[DFT-PBEsol] InKFr₂Cl₆ (space group Fm3̄m): bulk modulus B0 = 19 GPa
[PET-OMat-S (machine-learned potential)] GaAl₂Zn₃Co₆ (space group Cmmm): bulk modulus B0 = 166 GPa
[PET-OMAD-S (machine-learned potential)] Al₂GaIn₂Sb₅ (space group I4̄m2): bulk modulus B0 = 46 GPa
[DFT (LDA)] rocksalt SnSe, geometry optimized from Pmmn: bulk modulus B0 = 59 GPa; vs experiment: SnSe (Pnma): bulk modulus 31 GPa (isothermal)